Simulation summary

Formula & Symmetry & System & Method & Remark & Result & observed \\
\hline
Co$_4$PtCu & P$\bar{6}$, #174 & - & DFT (LDA) & without LO-TO splitting & ω$_{max}$(Γ) 287 cm-1 & - \\
K2Na2PoTe & P4/nmm & - & DFT-PBEsol & - & E$_f$ -0.91 eV atom⁻¹ & - \\
Sc$_2$CoGa & P4/mmm, #123 & - & DFT-PBEsol & - & E$_f$ -0.52 eV atom⁻¹ & - \\
Pd₃TeSSe₄ & P3m1, no. 156 & under biaxial strain of +0.5% in the (0001) plane & HSE06+D3(BJ) & - & near-Fermi-level density of states (DOS, window half-width ≈ 0.2 eV) 0.313 states/eV per atom & - \\
A15 Nb$_3$Rh & - & - & PET-OMat-S (machine-learned potential) & - & Voigt–Reuss–Hill shear modulus 93.40 GPa; VRH-averaged elastic modulus E 242.6 GPa; elastic stiffness constant C$_{11}$ 388.2 GPa; elastic stiffness constant C$_{12}$ 106.6 GPa; elastic stiffness constant C$_{44}$ 70.56 GPa; Poisson's ratio ν$_H$ in the Hill approximation 0.298 & - \\
KTlO & C2/m, #12 & uniaxial [100] strain of -0.8% & PET-OMat-S (machine-learned potential) & - & mean atomic volume 24.8 Å³ per atom & unstrained KTlO (C2/m): volume = 23.41 Å³/atom (diffraction) \\
Rh2O3(II)-type gallium oxide & - & - & SevenNet-0 (machine-learned potential) & - & E$_f$ -1.80 eV atom⁻¹ & Ga2O3 (C2/m): formation enthalpy = -1080 kJ/mol (298 K) \\
InGaWO$_6$ & P$\bar{3}$1c, #163 & uniaxial [0001] strain of -0.5% & hybrid DFT (HSE06) & - & mean atomic volume 11.4 Å³ per atom & - \\
MgZn5S3Te3 & P3m1 & - & DFT (LDA) & - & direction-averaged hole mass m$_h$ (harmonic mean) 0.229 m₀ & - \\
C$_6$H$_{12}$Bi$_2$O$_8$ & P$\bar{1}$, #2 & - & DFT (LDA) & - & calculated electronic band gap 1.71 eV & - \\
Ni$_2$Cu$_2$InSn & P$\bar{6}$m2, #187 & - & DFT-PBEsol & without LO-TO splitting & ω$_{max}$(Γ) 234 cm-1 & - \\
ScBiO$_4$ & Cmmm, #65 & - & evGW0@r²SCAN & - & calculated lowest direct bandgap 2.102 eV; median optical transition energy 8.467 eV & - \\
W$_2$Zr$_2$Se$_3$Te$_5$ & P3m1, #156 & - & HSEsol & - & calculated electronic band gap 0.00 eV & - \\
Ga$_7$N$_3$As$_4$ & R3m, #160 & - & DFT-PBEsol & - & near-Fermi-level density of states (DOS, window half-width ≈ 0.4 eV) 0.081 states/eV per atom & - \\
TiRuIr$_2$Si$_5$ & P3m1, #156 & using the TiRuNi$_2$Si$_5$ cell parameters & r²SCAN-L & - & calculated electronic band gap 0.00 eV & - \\
SrCoPdO$_6$ & P$\bar{3}$1m, #162 & uniaxial [0001] strain of -2% & PET-OMat-S (machine-learned potential) & - & energy relative to the unstrained structure 1.315 meV per atom; σ (uniaxial, tension positive) -1.548 GPa & - \\